When CrAgSe4 [P2/m, #10] is calculated with PBEsol+DMFT, the long-time d-shell moment in the paramagnet (maximum over sites) is 3.190 Bohr magnetons and the maximum instantaneous local moment of a d shell is 3.421 Bohr magnetons.
When TaPd2 [Cmcm, #63] is calculated with MACE-MPA-0 (machine-learned potential) (remark: doubtful; without LO-TO splitting), the highest optical phonon frequency at Γ is 209 cm^-1.
We ran DFT-PBEsol on AgNiO2 (silver nickelate) [C2/m, #12] and found that its average volume per atom is 11 A^3/atom. In the lab, AgNiO2 (R-3m) shows a volume of 11.45 Å³/atom (diffraction).
When PdAl2 [Fm-3m, #225] is calculated with DFT (LDA) (remark: without LO-TO splitting), the highest optical phonon frequency at Γ is 288 cm^-1.
We ran hybrid DFT (HSE06) on Cs2AuCdI [P4/nmm, #129] (pressure: 8 GPa) and found that its average volume per atom is 31 A^3/atom.
We ran PET-MAD-S 1.6 (machine-learned potential) on Ge4Sn2S4TeSe [Cm, #8] (biaxially strained by -0.5% in the (001) plane) (remark: doubtful: it relaxed to a cell whose proportions differ from the given one's by over 8%) and found that its average volume per atom is 25 A^3/atom.
We ran SevenNet-l3i5 (machine-learned potential) on PdZnSb2 [P-3m1] and found that its bulk modulus B is 72 GPa.
We ran DFT (r2SCAN) on LiAgPb2Br6 [R3, #146] (using the LiAgPb2Cl6 cell parameters) and found that its low-frequency dielectric constant is 13.
We ran r2SCAN-L on CoGe (cobalt monogermanide) [P6/mmm, #191] and found that its average volume per atom is 14 A^3/atom.
When SnSi9 [R3m, #160] (using the GeSi9 cell parameters) is calculated with TASK (remark: doubtful: the gap is so narrow that the bands may be crossed or inverted), the theoretical smallest direct gap is 1.247 eV.
We ran DFT-PBEsol on RbLi5O6 [Imm2, #44] and found that its ⟨ε_∞⟩ is 2.709 and its n_avg (long-wavelength limit, mean over directions) is 1.646.
We ran DFT-PBEsol on Zn5SSe3Te [Imm2, #44] (remark: doubtful) and found that its low-frequency dielectric constant is 11.
We ran PBEsol+DMFT on PdSe2 [Pa-3] (+0.75% biaxial strain in the (001) plane) and found that its long-time d-shell moment in the paramagnet (maximum over sites) is 0.074 Bohr magnetons, its maximum instantaneous local moment of a d shell is 0.894 Bohr magnetons and its quasi-particle mass in units of the bare band mass is 1.088.
We ran PBEsol0 on SrMgSe2 [R-3m, #166] (+1.5% equibiaxial strain in (0001), other strain components zero) and found that its theoretical VBM–CBM gap is 3.5 eV.
When AlInGa4P2As4 [C222, #21] is calculated with PET-OMat-S+D3(BJ) (machine-learned potential), the bulk modulus B is 69 GPa.
When Ca6MgCd3InGa [I4mm] is calculated with hybrid DFT (HSE06), the theoretical VBM–CBM gap is 0.0 eV.
When Ba4Zr3PbO12 [Im-3m] is calculated with r2SCAN+rVV10 (remark: doubtful), the harmonic mean of the directional hole effective masses is 1.267 m_0.
When AuGe2SiP4 [Fmm2] is calculated with SevenNet-0 (machine-learned potential) (remark: without LO-TO splitting), the highest optical phonon frequency at Γ is 369 cm^-1.
When RhNbO4 [I4_1md, #109] is calculated with DFT (r2SCAN), the average volume per atom is 11 A^3/atom.
When MgCu2SiSeTe3 [Cm, #8] (biaxially strained by +2.25% in the (001) plane) is calculated with BLYP, the average volume per atom is 29 A^3/atom.
When SrCaAuZn [Amm2, #38] is calculated with DFT-PBEsol, the Poisson's ratio ν_H in the Hill approximation is 0.313, the longitudinal acoustic velocity (polycrystalline average) is 3.138 km s⁻¹, the S-wave velocity of the polycrystalline material is 1.636 km s⁻¹ and the elastic-constant Debye temperature T_D is 181.6 K.
We ran PET-OMat-S (machine-learned potential) on SnGeN2 [P6_3/mmc, #194] and found that its elastic constant C44 is 110.8 GPa, its Poisson's ratio ν_H in the Hill approximation is 0.175, its longitudinal acoustic velocity (polycrystalline average) is 6.431 km s⁻¹, its S-wave velocity of the polycrystalline material is 4.035 km s⁻¹ and its elastic-constant Debye temperature T_D is 547.3 K.
We ran mBEEF on YAl2InO6 [R-3, #148] and found that its theoretical smallest direct gap is 4.708 eV.
When MgLaCd2 [Fm-3m, #225] is calculated with MS-B86bl, the DOS within ~0.2 eV of E_F is 0.412 states/eV per atom and the average Fermi velocity is 7.176 10⁵ m/s.
We ran MACE-MPA-0 (machine-learned potential) on Cu2SnSTeSe [P2_1, #4] and found that its bulk modulus B is 48 GPa.
When VPb2Cl6 [C2/m, #12] is calculated with HSE12s, the magnetic moment is 0.3 μ_B/atom.
When Li2CdIn [F-43m, #216] is calculated with hybrid DFT (HSE06), the average volume per atom is 19 A^3/atom.
We ran DFT (r2SCAN) on HfAgGa2 [P4/mmm] (remark: doubtful) and found that its average Fermi velocity is 7.572 10⁵ m/s.
We ran DFT (r2SCAN) on TiNbGe2Si2 [C2] and found that its resistivity ρ at 300 K is 15 μΩ cm.
We ran vdW-DF3-opt1 on Y2ZnAl [Amm2] and found that its formation enthalpy is -0.4 eV atom⁻¹.
We ran hybrid DFT (HSE06) on Mg3Cu2In [P4/mmm, #123] (biaxially strained by -0.75% in the (001) plane) and found that its DOS within ~0.2 eV of E_F is 0.275 states/eV per atom.
When Pb2GeSSe2 [Imm2] is calculated with DFT (LDA) (remark: doubtful: it includes the strain energy of another functional's geometry), the formation enthalpy is -0.4 eV atom⁻¹.